Computed values

When YPdAg in Pnma is calculated with DFT (r2SCAN), the magnetic moment per atom is 0.00 μB/atom. When InSb$_2$S$_4$I in C2/m is calculated with hybrid DFT (HSE06), the theoretical energy gap is 1.39 eV. We ran DFT (r2SCAN) on BaRh$_6$B$_4$(30-31) surface in P6/mmm and found that its surface energy σ is 1.65 J m-2. We ran DFT (r2SCAN) on the (011) surface of Mg11Mn2O13 in Immm and found that its ionization potential is 3.41 eV. In the lab, TlSe (I4/mcm) shows a smallest direct gap of 1.05 eV (along c, polarised optical measurement). When tetragonal thallium monoselenide is calculated with DFT (r2SCAN), the theoretical direct gap E$_g$^dir is 0.97 eV. When α-germanium(II) telluride in R3m is calculated with r²SCAN+rVV10, the magnetic moment per atom is 0.00 μB/atom. When PmAg$_3$Te$_3$ in R-3 is calculated with r²SCAN+rVV10, the D$_{calc}$ is 7.30 g/cm3 and the decomposition energy (negative if stable) is 5 meV/atom. When Ba3YMg4 in P4/mmm is calculated with DFT (r2SCAN), the volume is 37.6 Å3/atom. When Sr$_3$Hf$_2$O$_7$ in Ccce is calculated with r²SCAN+rVV10, the D$_{calc}$ is 7.02 g/cm3, the decomposition energy (negative if stable) is 14 meV/atom and the energy of cohesion is 6.85 eV per atom. When RuSb$_{16}$Si$_{16}$Te$_{47}$(001) surface in P1 is calculated with r²SCAN+rVV10, the surface energy σ is 0.16 J m-2. In experiments on FeTe2 (Pnnm), the formation enthalpy is -17.2 kcal/mol (298 K). When pyrite-type iron ditelluride is calculated with DFT (PBEsol), the E$_{form}$ is -0.21 eV per atom. We ran r²SCAN, against HSE06's band edges on the Au$_\text{In}$ defect in calcium ferrite-type strontium indium oxide and found that its E$_C$ − E$_D$ is 1.52 eV, its acceptor ionization energy is 2.92 eV and its deepest defect level measured from the nearest band edge is 1.62 eV. We ran DFT (r2SCAN) on a neutral Ag vacancy in BaAg2GeS4 in I-42m and found that its total magnetic moment change ΔM upon vacancy formation is 0.00 μB. When Hf$_6$CoGa$_2$ in P-62m is calculated with DFT (PBEsol), the shear modulus G is 64 GPa and the elastic modulus is 165 GPa. When PrMn$_2$Ge$_2$(112) surface in I4/mmm is calculated with DFT (r2SCAN), the electron work function is 4.08 eV. When TlZnF3 in Pm-3m is calculated with hybrid DFT (HSE06), the theoretical direct gap E$_g$^dir is 5.22 eV. We ran G0W0@r²SCAN on Al$_3$BN$_4$ in Cm and found that its theoretical G₀W₀ quasiparticle band gap is 5.99 eV. We ran hybrid DFT (HSE06) on LiI·H$_2$O in Pmma and found that its theoretical direct gap E$_g$^dir is 5.00 eV. When the (110) surface of Ni2BeSi in Fm-3m is calculated with RPBE (remark: on (110), next to Ni), the RPBE activation energy for H$_2$ dissociation from the gas phase is 0.38 eV and the E$_{TS}$ for H$_2$ dissociation in RPBE is 0.38 eV. We ran DFT (r2SCAN) on CaNiAl$_9$ in P6$_3$/mmc and found that its average energy of a set of vacancies is 1.04 eV. When Ti$_2$V$_3$C$_4$ in C2/m is calculated with the RPA on the volume (on r²SCAN's orbitals), the RPA equilibrium volume is 10.32 Å3/atom. In experiments on CaSnN2 (R-3m), the band gap is 2.3 eV (UV-vis diffuse reflectance). We ran hybrid DFT (HSE06) on CaSnN2 in #33 and found that its theoretical energy gap is 2.53 eV. When Zr$_2$B in I4/m is calculated with DFT (r2SCAN), the magnetic moment per atom is 0.00 μB/atom. We ran DFT (r2SCAN) on Zr$_3$GaN(011) surface in Cmcm and found that its electron work function is 3.60 eV. When Ta$_4$C$_3$ in R3m is calculated with DFT (r2SCAN), the bulk modulus is 299 GPa. We ran the study of doping limits (r²SCAN+rVV10, against HSE06's band edges) on ZnBeTe$_2$ in P-4m2 and found that its n-type doping limit below the CBM is 0.81 eV and its E$_F$ − E$_V$ at the p-type doping limit is -0.80 eV. When WC-type zirconium monotelluride is calculated with DFT (r2SCAN), the D$_{calc}$ is 7.49 g/cm3, the decomposition energy (negative if stable) is -27 meV/atom, the energy of cohesion is 5.01 eV per atom and the electronic density of states at the Fermi level N(E$_F$) is 0.12 per eV per atom. We ran HSE06, as a correction to r²SCAN+rVV10 on ordered CuGaSe$_{0.5}$S$_{1.5}$(11-1) surface in C2 and found that its HSE06-calculated ionization energy (IE) is 5.89 eV and its HSE06 electron affinity of the most stable surface is 3.77 eV. We ran DFT (r2SCAN) on Li$_{15}$Sn$_4$(110) surface in I-43d and found that its r2SCAN-calculated energy of nondissociative adsorption of H$_2$O is -1.08 eV. We ran r²SCANh on ordered Ba$_{0.0625}$Ca$_{0.9375}$GeO$_3$ in Cm and found that its theoretical fundamental gap including spin–orbit effects is 3.53 eV, its D$_{calc}$ is 5.34 g/cm3 and its decomposition energy (negative if stable) is 85 meV/atom. We ran the study of a defect (r²SCAN, against HSE06's band edges) on the N$_\text{O}$ defect in zinc orthosilicate phase II and found that its E$_{form}$ (mid-gap Fermi level, growth conditions favoring the defect) is 2.17 eV. We ran r²SCAN+rVV10 on the (13-2) surface of W2N3 in Cm and found that its surface energy σ is 2.95 J m-2.